DFT results

antiperovskite Fe3ZnC was studied in DFT (PBE), where its volume equals 10.7 A^3/atom. MgSe (space group P42/mnm) was studied in HSEsol, where its volume equals 27.0 A^3/atom. Within DFT (r2SCAN), Cu2MnF6 (space group P2_1/c) is found to have a volume of 11.8 A^3/atom. InTiBr3 (space group C2/m) was studied in r²SCAN+U+rVV10, where its volume equals 29.9 A^3/atom. Within DFT (r2SCAN), Mn3Zn2Al (space group P-3m1) is found to have a volume of 14.1 A^3/atom. sulvanite-type Cu3TaS4 was studied in r²SCANh, where its volume equals 20.9 A^3/atom. RbSbAsF7 (space group P21) was studied in r²SCAN+D3, where its volume equals 17.8 A^3/atom. Within DFT (PBEsol), LiMgGaH6 (space group P1) is found to have a volume of 10.3 A^3/atom. Within hybrid DFT (HSE06), NaSr2GdTe4 (space group I4/mmm) is found to have a volume of 35.3 A^3/atom. Within DFT (r2SCAN), NaFe2As2 (space group I4/mmm) is found to have a volume of 19.4 A^3/atom. TlAsO3 (space group P-31c) was studied in r²SCAN+rVV10, where its volume equals 15.6 A^3/atom. Ba2BiSbO6 (space group R-3) was studied in DFT (r2SCAN), where its volume equals 15.7 A^3/atom. Measurements on it find a volume of 15.66 Å³/atom (diffraction). Within DFT (r2SCAN), Ni2Ga (space group P6_3/mmc) (spin polarization neglected) is found to have a volume of 11.4 A^3/atom. Within DFT (r2SCAN), Cs2Te (space group Pnma) is found to have a volume of 53.2 A^3/atom. Within DFT (r2SCAN), BiRuSe (space group P2_1/c) is found to have a volume of 21.2 A^3/atom. ZrV2Be2B2 (space group Cmmm) was studied in DFT (r2SCAN), where its volume equals 10.8 A^3/atom. Within DFT (r2SCAN), AgBaCuO4 (space group C2/m) is found to have a volume of 16.4 A^3/atom. TiMnPd2Sb2 (space group I-42d) was studied in DFT (PBE), where its volume equals 20.2 A^3/atom. Rh2Te (space group Cmcm) was studied in DFT (PBE), where its volume equals 22.2 A^3/atom. Y3Fe5O12 (space group C2) was studied in r²SCAN+U, where its volume equals 12.4 A^3/atom. Experimentally, Y3Fe5O12 (Ia-3d) has a volume of 11.84 Å³/atom (diffraction). Within r²SCAN+rVV10, RbAgCuF5 (space group C2/c) is found to have a volume of 14.8 A^3/atom. λ-MoFe2 was studied in DFT (r2SCAN), where its volume equals 13.0 A^3/atom. Within r²SCAN+rVV10, thorite (ThSiO4) is found to have a volume of 13.4 A^3/atom. As measured, it has a volume of 13.45 Å³/atom (diffraction). rock-salt NaCl (space group Fm-3m) was studied in DFT (r2SCAN), where its volume equals 22.0 A^3/atom. As measured, NaCl (Fm-3m) has a volume of 22.42 Å³/atom (295 K, diffraction).